{"formula": "Ta-Al compound TaAl6", "sg": "I4/mmm", "case": "(101) slab, 8.4 Å thick", "xc": "EAM (force field)", "surface energy per unit area [J m-2]": 1.10}
{"formula": "CN3Nb2Ti2", "sg": "P4mm", "case": "oxygen atom occupying a nitrogen lattice site (site 3 of 3), substitution level 1/12", "xc": "DFT (PBEsol)", "ΔE_sub [eV]": -1.04}
{"formula": "Cr2WMoC4 (chromium tungsten molybdenum carbide)", "sg": "Pmm2", "case": "neutral chromium vacancy defect (site 1 of 2), 32-site supercell", "xc": "HSEsol", "density of states within about 0.4 eV of the Fermi energy [states/eV per atom]": 0.229}
{"formula": "Cu4GeMg2Se8Si", "sg": "Amm2", "xc": "HSE06 hybrid DFT", "ΔEf [eV per atom]": -0.66}
{"formula": "BaPdSi3", "sg": "I4mm", "xc": "v2-sregTM", "density of states within about 0.4 eV of the Fermi energy [states/eV per atom]": 0.341}
{"formula": "Nb-Fe-Ga compound Nb2FeGa3", "sg": "P6_3/mmc", "case": "(10-10) slab, 8.7 Å thick", "xc": "SOGGA", "calculated VBM–CBM gap [eV]": 0.00}
{"formula": "YCo3", "sg": "C2/m", "case": "neutral Co vacancy (site 1 of 3), 36-atom cell, Y-rich", "xc": "DFT (PBEsol)", "formation energy [eV]": 1.59}
{"formula": "Cs2RbInI4 (cesium rubidium indium iodide)", "sg": "P2/m", "case": "neutral indium vacancy defect, 32-site supercell", "xc": "HSEsol", "calculated widest band gap in the vicinity of the Fermi level [eV]": 3.196, "total spin magnetic moment of the cell [μ_B]": 1, "maximum site-projected spin moment [μ_B]": 0.155}
{"formula": "AlGaMgSe3Te", "sg": "P1", "case": "neutral gallium-on-aluminum antisite defect, 35-site supercell", "xc": "DD-PBE0", "calculated widest band gap in the vicinity of the Fermi level [eV]": 2.805, "calculated gap between the highest occupied and lowest unoccupied levels [eV]": 2.805}
{"formula": "Sn4S5SeTe2", "sg": "Pm", "case": "Br substituting for S (site 5 of 5), 1 in 10", "xc": "rVV10", "density of states within about 0.4 eV of the Fermi energy [states/eV per atom]": 0.362}
{"formula": "Sc5Si2Te2", "sg": "Cmce", "case": "(110) surface, 12.9 Å film", "xc": "HSE06 hybrid DFT", "remark": "doubtful: it includes the strain energy of another functional's geometry", "surface energy per unit area [J m-2]": 1.32}
{"formula": "ZrV4Ru5", "sg": "P4/mmm", "case": "(110) surface, 6.3 Å film", "xc": "DFT (PBEsol)", "density of states within about 0.2 eV of the Fermi energy [states/eV per atom]": 1.028}
{"formula": "Fe3Ge (iron germanide)", "sg": "Fm-3m", "expt.": "Fe3Ge (Pm-3m): ordered moment 2.2 μB (for Fe, magnetization and Mossbauer spectroscopy)", "xc": "HSE06 hybrid DFT", "density of states within about 0.4 eV of the Fermi energy [states/eV per atom]": 0.567, "spin polarization P close to the Fermi level [%]": -59.08, "maximum site-projected spin moment [μ_B]": 2.834}
{"formula": "(11-20)-oriented CoLaO6Po surface", "sg": "P312", "case": "5.2 Å thick", "xc": "HSE06 hybrid DFT", "maximum site-projected spin moment [μ_B]": 1.405}
{"formula": "BaAuAl2Ge", "sg": "I4mm", "case": "As substituting for Ge, 1 in 5", "xc": "DFT (PBEsol)", "density of states within about 0.4 eV of the Fermi energy [states/eV per atom]": 0.324}
{"formula": "V2TaMoS8", "sg": "Pmm2", "case": "As substituting for S (site 4 of 4), 1 in 16", "xc": "PBEsol+DMFT", "largest local d moment surviving at long times in the paramagnet [μ_B]": 0.368, "largest instantaneous d-shell magnetic moment [μ_B]": 1.857}